Computed values

Li3MnH7 [Cm] was studied in r2SCAN meta-GGA, where its density of states effective mass for electrons equals 2.8 mₑ, its effective conduction band density of states (300 K) equals 1.2e+20 per cm³, its spacing of the two lowest conduction bands in the spin channel of the CBM equals 1.21 eV, its valence-band hole effective mass equals 40 mₑ, its valence band DOS mass equals 19 mₑ and its VB effective density of states at 300 K equals 2.1e+21 per cm³.
Within r2SCAN+U, SrCrO3 [P4/mbm] is found to have a density of states effective mass for electrons of 27 mₑ, an effective conduction band density of states (300 K) of 3.5e+21 per cm³, a spacing of the two lowest conduction bands in the spin channel of the CBM of 0.00 eV, a valence-band hole effective mass of 2.8 mₑ, a valence band DOS mass of 6.6 mₑ and a VB effective density of states at 300 K of 4.2e+20 per cm³.
Within r2SCAN meta-GGA, K2(H6TeO6)(NO3)2·2H2O [P21/c] is found to have a density of states effective mass for electrons of 3.1 mₑ, an effective conduction band density of states (300 K) of 1.3e+20 per cm³, an energy difference between the first and second conduction bands of 0.00 eV, a valence band DOS mass of 32 mₑ, a VB effective density of states at 300 K of 4.6e+21 per cm³ and an energy spacing of the two uppermost valence bands of 0.00 eV.
Tl4CaMn3F12 [Im-3m] was studied in r2SCAN+U, where its density of states effective mass for electrons equals 1.0 mₑ, its effective conduction band density of states (300 K) equals 2.5e+19 per cm³, its spacing of the two lowest conduction bands in the spin channel of the CBM equals 0.00 eV, its valence-band hole effective mass equals 7.2 mₑ, its valence band DOS mass equals 12 mₑ and its VB effective density of states at 300 K equals 1.1e+21 per cm³.
Ca3BiP [Pmmn] was studied in r2SCAN+rVV10, where its density of states effective mass for electrons equals 0.52 mₑ, its effective conduction band density of states (300 K) equals 9.4e+18 per cm³, its energy difference between the first and second conduction bands equals 0.61 eV, its valence-band hole effective mass equals 0.85 mₑ, its valence band DOS mass equals 1.8 mₑ and its VB effective density of states at 300 K equals 5.9e+19 per cm³.
C9H6N2O [P-1] was studied in r2SCAN+rVV10, where its density of states effective mass for electrons equals 11 mₑ, its effective conduction band density of states (300 K) equals 8.6e+20 per cm³, its energy difference between the first and second conduction bands equals 0.01 eV, its valence-band hole effective mass equals 9.1 mₑ, its valence band DOS mass equals 7.4 mₑ and its VB effective density of states at 300 K equals 5.1e+20 per cm³.
ordered K1.5Na0.5ZnGe [Pm] was studied in r2SCAN meta-GGA, where its density of states effective mass for electrons equals 0.94 mₑ, its effective conduction band density of states (300 K) equals 2.3e+19 per cm³, its energy difference between the first and second conduction bands equals 0.37 eV, its valence-band hole effective mass equals 1.0 mₑ, its valence band DOS mass equals 1.3 mₑ and its VB effective density of states at 300 K equals 3.6e+19 per cm³.
Within r2SCAN meta-GGA, KLi2ScCl6 [R3] is found to have a density of states effective mass for electrons of 28 mₑ, an effective conduction band density of states (300 K) of 3.7e+21 per cm³, an energy difference between the first and second conduction bands of 0.01 eV, a valence-band hole effective mass of 9.7 mₑ, a valence band DOS mass of 21 mₑ and a VB effective density of states at 300 K of 2.3e+21 per cm³.
Ca3PbTe4 [Cmmm] was studied in r2SCAN+rVV10, where its density of states effective mass for electrons equals 0.64 mₑ, its effective conduction band density of states (300 K) equals 1.3e+19 per cm³, its energy difference between the first and second conduction bands equals 0.01 eV, its valence-band hole effective mass equals 1.2 mₑ, its valence band DOS mass equals 2.8 mₑ and its VB effective density of states at 300 K equals 1.2e+20 per cm³.
Na3Bi2UTe6 [C2/m] was studied in r2SCAN+rVV10, where its density of states effective mass for electrons equals 1.6 mₑ, its effective conduction band density of states (300 K) equals 5e+19 per cm³, its spacing of the two lowest conduction bands in the spin channel of the CBM equals 0.02 eV, its valence-band hole effective mass equals 29 mₑ, its valence band DOS mass equals 13 mₑ and its VB effective density of states at 300 K equals 1.2e+21 per cm³.
Within r2SCAN+rVV10, KBiCdBr6 [P-31c] is found to have a density of states effective mass for electrons of 1.8 mₑ, an effective conduction band density of states (300 K) of 6.2e+19 per cm³, an energy difference between the first and second conduction bands of 0.00 eV, a valence-band hole effective mass of 11 mₑ, a valence band DOS mass of 16 mₑ and a VB effective density of states at 300 K of 1.5e+21 per cm³.
Within r2SCAN+rVV10, K3NdDy2Se6 [C2/m] is found to have a density of states effective mass for electrons of 1.4 mₑ, an effective conduction band density of states (300 K) of 4e+19 per cm³, an energy difference between the first and second conduction bands of 0.37 eV, a valence-band hole effective mass of 0.71 mₑ, a valence band DOS mass of 1.3 mₑ and a VB effective density of states at 300 K of 3.8e+19 per cm³.
YZn3As3 [P63/mmc] was studied in r2SCAN meta-GGA, where its density of states effective mass for electrons equals 1.8 mₑ, its effective conduction band density of states (300 K) equals 6.3e+19 per cm³, its energy difference between the first and second conduction bands equals 0.00 eV, its valence-band hole effective mass equals 0.39 mₑ, its valence band DOS mass equals 0.65 mₑ and its VB effective density of states at 300 K equals 1.3e+19 per cm³.
Within r2SCAN+rVV10, Rb2AcSbTe4 [P2/m] is found to have a density of states effective mass for electrons of 0.38 mₑ, an effective conduction band density of states (300 K) of 5.8e+18 per cm³, an energy difference between the first and second conduction bands of 0.92 eV, a valence-band hole effective mass of 1.3 mₑ, a valence band DOS mass of 4.2 mₑ and a VB effective density of states at 300 K of 2.1e+20 per cm³.
Within r2SCAN+U, Ge2VO6 [C2/c] is found to have a density of states effective mass for electrons of 8.8 mₑ, an effective conduction band density of states (300 K) of 6.6e+20 per cm³, a spacing of the two lowest conduction bands in the spin channel of the CBM of 0.00 eV, an energy separation to the opposite-spin conduction band minimum of 0.74 eV, a valence-band hole effective mass of 7.4 mₑ and a valence band DOS mass of 5.2 mₑ.
C24H22CoN8O4S2 [P-1] was studied in r2SCAN+rVV10, where its density of states effective mass for electrons equals 4.1 mₑ, its effective conduction band density of states (300 K) equals 2.1e+20 per cm³, its spacing of the two lowest conduction bands in the spin channel of the CBM equals 0.02 eV, its energy separation to the opposite-spin conduction band minimum equals 0.04 eV, its valence-band hole effective mass equals 49 mₑ and its valence band DOS mass equals 8.9 mₑ.
Within r2SCAN+U, K2FeF6 [C2/m] is found to have a density of states effective mass for electrons of 6.7 mₑ, an effective conduction band density of states (300 K) of 4.4e+20 per cm³, an energy separation to the opposite-spin conduction band minimum of 1.71 eV, a valence-band hole effective mass of 7.0 mₑ, a valence band DOS mass of 9.1 mₑ and a VB effective density of states at 300 K of 6.9e+20 per cm³.
Within r2SCAN+rVV10, β-InSe [P63/mmc] is found to have a density of states effective mass for electrons of 0.12 mₑ, an effective conduction band density of states (300 K) of 1.1e+18 per cm³, an energy difference between the first and second conduction bands of 1.03 eV, a valence-band hole effective mass of 0.32 mₑ, a valence band DOS mass of 0.71 mₑ and a VB effective density of states at 300 K of 1.5e+19 per cm³. When InSe (3-layer polytype, R3m) is measured, the hole mass is 0.73 m_e (in the basal plane, photoluminescence of acceptor levels).
Within r2SCAN meta-GGA, PbP6N12H4 [Fmm2] is found to have a density of states effective mass for electrons of 2.9 mₑ, an effective conduction band density of states (300 K) of 1.2e+20 per cm³, an energy difference between the first and second conduction bands of 0.21 eV, a valence-band hole effective mass of 3.0 mₑ, a valence band DOS mass of 3.7 mₑ and a VB effective density of states at 300 K of 1.8e+20 per cm³.
PbLu2Br2 [R-3m] was studied in r2SCAN+rVV10, where its density of states effective mass for electrons equals 1.5 mₑ, its effective conduction band density of states (300 K) equals 4.4e+19 per cm³, its energy difference between the first and second conduction bands equals 1.41 eV, its valence-band hole effective mass equals 0.69 mₑ, its valence band DOS mass equals 1.7 mₑ and its VB effective density of states at 300 K equals 5.7e+19 per cm³.
Within r2SCAN meta-GGA, Cs3AgCr2O8 [P-3m1] is found to have a density of states effective mass for electrons of 11 mₑ, an effective conduction band density of states (300 K) of 9.3e+20 per cm³, an energy difference between the first and second conduction bands of 0.02 eV, a valence-band hole effective mass of 17 mₑ, a valence band DOS mass of 24 mₑ and a VB effective density of states at 300 K of 3e+21 per cm³.
LuSeF [Pnma] was studied in r2SCAN meta-GGA, where its density of states effective mass for electrons equals 4.8 mₑ, its effective conduction band density of states (300 K) equals 2.7e+20 per cm³, its energy difference between the first and second conduction bands equals 0.00 eV, its valence-band hole effective mass equals 0.72 mₑ, its valence band DOS mass equals 0.95 mₑ and its VB effective density of states at 300 K equals 2.3e+19 per cm³.
C2H10Cl2N2Pt [P4/mnc] was studied in r2SCAN+rVV10, where its density of states effective mass for electrons equals 2.3 mₑ, its effective conduction band density of states (300 K) equals 8.9e+19 per cm³, its energy difference between the first and second conduction bands equals 0.07 eV, its valence-band hole effective mass equals 0.59 mₑ, its valence band DOS mass equals 2.7 mₑ and its VB effective density of states at 300 K equals 1.1e+20 per cm³.
Sr(OH)Cl [P63mc] was studied in r2SCAN meta-GGA, where its density of states effective mass for electrons equals 0.42 mₑ, its effective conduction band density of states (300 K) equals 6.9e+18 per cm³, its energy difference between the first and second conduction bands equals 0.92 eV, its valence-band hole effective mass equals 10 mₑ, its valence band DOS mass equals 35 mₑ and its VB effective density of states at 300 K equals 5.2e+21 per cm³.